Computed values

GGA-PBE gives the V-Mn-Ag compound VMnAg5 (space group Cm) (shear strain of +1.12% between the [010] and [001] directions) (remark: not the ground state) a mean density of states in a window of roughly ±0.2 eV centred on EF of 0.752 states/eV per atom, a spin polarisation near the Fermi level of 48.59 % and a largest atomic spin magnetic moment of 4.117 μB. PET-OMat-S (machine-learned potential) gives HgZnSe2 (space group R3m) (-1% biaxial strain in the (0001) plane) a lowest zone-center optical phonon frequency (negative if imaginary) of 32.52 cm⁻¹. GGA-PBEsol predicts that glaserite-type K1.5Na0.5SeO4 (space group P-3m1) (uniaxially strained by -3% along [1-100]) has a conduction-band effective mass of 0.55 m₀. SevenNet-l3i5+D3(BJ) (machine-learned potential) gives HfZr2TiO8 (space group I-42m) (+3% uniaxial strain along [100], other dimensions held) a strain energy of 10.65 meV/atom and a tension-positive uniaxial stress of 9.988 GPa. PW91 gives AgGaO2 (space group R3m) a volume of 14.1 Å³ per atom. Measurements on AgGaO2 (Pna21) find a volume of 13.59 Å³/atom (293 K, diffraction). DFT-LDA gives BrCsI2Pb (space group P4/mmm) a volume of 43.9 Å³ per atom. Experimentally, BrCsI2Pb (P21/m) has a volume of 48.16 Å³/atom (295 K, diffraction). MACE-MPA-0 (machine-learned potential) gives GeBi2Se2Te2 (space group Imm2) a lowest zone-center optical phonon frequency (negative if imaginary) of -111.2 cm⁻¹. GGA-PBEsol predicts that cuprous aluminate (space group P6_3/mmc) (lattice parameters set to CuGaO2 values) (remark: without LO-TO splitting) has a highest-frequency Γ mode without LO–TO splitting of 756 cm⁻¹. In experiments on unstrained CuAlO2 (delafossite, R-3m), the highest zone-centre phonon is 767 cm⁻¹ (powder, Raman spectroscopy). GGA-PBEsol gives NiGe (space group Pm-3m) a volume of 12.6 Å³ per atom. As measured, NiGe (Pnma) has a volume of 13.40 Å³/atom (diffraction). GGA-PBE predicts that LiLuO2 (space group R-3m) has a volume of 11.9 Å³ per atom. rev-vdW-DF2 predicts that WReTe4 (space group Cm) has a volume of 25.9 Å³ per atom. GGA-PBE gives LuFe2O4 (lutetium iron oxide) (space group R-3m) (non-spin-polarized) a computed electronic band gap of 0.00 eV. Measurements on LuFe2O4 (R-3m) find a band gap of 0.5 eV (optical spectroscopy).